Computed values

monoclinic InBiS2 (P2_1/m, #11) by PET-OMAD-S (machine-learned potential) -> frequency of the lowest Γ-point optical mode (negative values denote imaginary frequencies) 35.86 cm⁻¹
triclinic As2OS2 (P1, #1) by HISS -> theoretical largest spacing between adjacent energy levels near the Fermi level 2.146 eV, theoretical E_LUMO − E_HOMO 2.146 eV
monoclinic MgSiPAs (Cc, #9) by SCAN -> theoretical minimum direct band gap 1.519 eV
(10-10)-oriented hexagonal TaAl surface (P6_3/mmc, #194), slab thickness = 12.6 Å by r2SCAN meta-GGA -> surface energy per unit area 2.08 J/m²
Sr2Pb4Te3Se3 (C2/m) by BLYP (remark: doubtful: it includes the strain energy of another functional's geometry) -> ΔH_mix relative to SrPb2Te3 (Immm) and SrPb2Se3 (Immm) 16.28 meV atom⁻¹
orthorhombic Nb6Mn5Ru (Immm, #71), neutral vacant Mn site (Vac_Mn) (site 1 of 3), supercell size: 24 atoms by HSE06 hybrid DFT -> density of electronic states g(E) within roughly 0.4 eV on either side of the Fermi level 0.342 states/eV per atom
tetragonal Ir3Rh (P4/mmm, #123) by r2SCAN+SOC -> density of electronic states g(E) within roughly 0.4 eV on either side of the Fermi level 0.997 states/eV per atom
rhombohedral ScCuO2, Al-on-Cu substitution (Al_Cu), 1 in every 7 substituted by HSE06 hybrid DFT -> theoretical largest spacing between adjacent energy levels near the Fermi level 1.740 eV, theoretical E_LUMO − E_HOMO 1.740 eV [lab value: undoped ScCuO2 (3-layer polytype, R-3m): optical gap 3.88 eV (powder, UV-vis absorption spectra)]
In2Al4N3P3 (P3m1), neutral N vacancy (site 2 of 3), 48-atom cell by SCAN+rVV10 (remark: doubtful: the moment doesn't fit the electron count, so bands are partly filled on this k-mesh) -> total spin magnetic moment of the cell 0.778 μB, largest single-site spin moment (m_max) 0.081 μB
monoclinic HgTeSe2 (C2/m, #12), neutral Te on the Hg site (Te_Hg), 36-atom cell, chemical potentials of the pure elements by r2SCAN+D3(BJ) (remark: doubtful) -> formation energy E_f 1.14 eV
tetragonal Ca2Cu4ZnGa3 (P-4m2, #115), neutral vacant Ga site (Vac_Ga) (5-fold site), 30-atom cell, chemical potentials of the pure elements by DFT (PBEsol) -> formation energy E_f 1.63 eV
(11-20)-oriented trigonal CsLiTeCl6 surface (P312, #149), slab thickness = 6.6 Å by DFT-LDA -> ionisation energy 6.40 eV
WTiO4, thin (110)-oriented layer, ~7 Å thick ({100} of the parent tetragonal lattice), outermost O replaced by Te by PBEsol+DMFT -> largest long-lived d-shell local moment in the paramagnetic state 0.091 μB, largest instantaneous d-shell moment m_inst 1.372 μB
CaNi2In2 (C2/m), (110) surface, 11.1 Å film by r2SCAN meta-GGA -> density of electronic states g(E) within roughly 0.2 eV on either side of the Fermi level 0.647 states/eV per atom
triclinic vanadium(V) oxide (P-1, #2), Lu-on-vanadium substitution (Lu_V) (5-fold site), 1 in every 8 substituted by r2SCAN+rVV10 (remark: doubtful: it includes the strain energy of another functional's geometry) -> substitution energy E_sub 1.12 eV
tetragonal CaZn3Ga (I4mm, #107) by r2SCAN meta-GGA -> density of electronic states g(E) within roughly 0.4 eV on either side of the Fermi level 0.377 states/eV per atom
(010)-oriented monoclinic ordered Cd0.8Hg0.2S0.6Te0.4 surface (Cm, #8), slab thickness = 8.6 Å by HSE06 hybrid DFT -> average nearest-neighbor distance ⟨d_NN⟩ 2.555 Å, slab thickness d between the centres of the outermost atoms 7.485 Å, smallest interatomic separation 2.472 Å
trigonal TiPdGe (P31m, #157), Cr-on-Ti substitution (Cr_Ti), 1 in every 9 substituted by HSE06 hybrid DFT (remark: doubtful: the cells may be in different spin or electronic states, so their differences needn't come from the stated change) -> substitution energy E_sub 1.34 eV
(110)-oriented cubic NbCoCuIn surface (F-43m, #216), slab thickness = 8.7 Å by SCAN+rVV10 (remark: doubtful: it includes the strain energy of another functional's geometry) -> surface energy per unit area 2.01 J/m²
La3YGa4 (P4/mmm), neutral La vacancy (8-fold site), 32-atom cell, from the pure elements by DFT-LDA (remark: doubtful: it includes the strain energy of another functional's geometry) -> formation energy E_f 2.85 eV
tetragonal Ta4CuTe4Se4 (I-4m2, #119), Ru-on-Ta substitution (Ru_Ta), 1 in every 8 substituted by DFT (PBEsol) -> substitution energy E_sub 0.46 eV
Hf2ZrN4 (Cmcm) by r2SCAN meta-GGA -> lattice parameter along the a axis 3.105 Å, lattice parameter b 10.36 Å, lattice parameter c 10.43 Å
cubic FeRh2In (Fm-3m, #225) by r2SCAN meta-GGA -> lattice parameter along the a axis 6.206 Å, calculated density 10.46 g/cm^3, average nearest-neighbor distance ⟨d_NN⟩ 2.687 Å, smallest interatomic separation 2.687 Å
tetragonal Nb2MoCu (P4/mmm, #123), neutral Mo on the Nb site (Mo_Nb), supercell size: 32 atoms by v2-sregTM -> density of electronic states g(E) within roughly 0.4 eV on either side of the Fermi level 0.758 states/eV per atom
monoclinic Sr2Sc2O5 (C2/m, #12) by DFT (PBEsol) -> electron effective mass 0.89 mₑ
(11-20)-oriented rhombohedral Ge2Si7C surface (R3m, #160), slab thickness = 5.6 Å by r2SCAN meta-GGA -> surface energy per unit area 1.15 J/m²
rhombohedral Y2Fe3Al (R-3m, #166), neutral O interstitial defect (O_i), supercell size: 24 atoms by PBEsol+DMFT -> largest long-lived d-shell local moment in the paramagnetic state 1.561 μB, largest instantaneous d-shell moment m_inst 2.270 μB
CuGeAsTe (R3m), neutral Ge vacancy, 28-atom cell by r2SCAN meta-GGA -> density of electronic states g(E) within roughly 0.4 eV on either side of the Fermi level 0.352 states/eV per atom
(100)-oriented tetragonal TiIrCoGe surface (I-4m2, #119), slab thickness = 5.8 Å by mBEEF -> electron work function 4.37 eV
orthorhombic ordered Al2Se2Te0.5S0.5 (Pmm2, #25) by PET-OMat-S+D3(BJ) (machine-learned potential) -> mean atomic volume 27.0 Å^3/atom
rhombohedral Ga13CN (R3m, #160) by r2SCAN meta-GGA -> incompressibility 77 GPa
(110)-oriented monoclinic V9Mo2 surface (C2/m, #12), slab thickness = 4.0 Å by r2SCAN+SOC -> electron work function 4.00 eV